DFT results

1. InAl2GaP2Sb2 (P1): PET-OMAD-S (machine-learned potential) average volume per atom 25.4 A^3/atom
2. In2Ag2Au2BiSb (Amm2): PET-OMAD-S (machine-learned potential) average volume per atom 21.6 A^3/atom
3. Ni10PbSiAs2 (I4/mmm): PBEsol average volume per atom 12.3 A^3/atom
4. Cu2HgSnSe3S (Cm): SOGGA average volume per atom 23.0 A^3/atom
5. Mg-Y-Cu compound Mg3Y2Cu2 (Cmmm): r²SCAN+rVV10 average volume per atom 22.1 A^3/atom
6. strontium oxide SrO (P4_2/mnm): r²SCAN+D4 average volume per atom 22.5 A^3/atom [observed: SrO (Fm-3m): volume 17.19 Å³/atom (298 K, diffraction)]
7. zirconium palladium germanide ZrPdGe (Pnma): PET-OMat-S (machine-learned potential) average volume per atom 17.4 A^3/atom
8. Cr3Pt5 (Cmmm): PBEsol (remark: doubtful) average volume per atom 14.0 A^3/atom
9. B2 RhAl: SCAN average volume per atom 13.0 A^3/atom
10. Mg-Sc-Cu compound MgSc6Cu5 (Cmmm): PBEsol average volume per atom 17.3 A^3/atom
11. La4BiAs2Te (P-1): PBEsol average volume per atom 31.2 A^3/atom
12. copper zinc chloride Cu2ZnCl4 (I-42m): r2SCAN average volume per atom 21.5 A^3/atom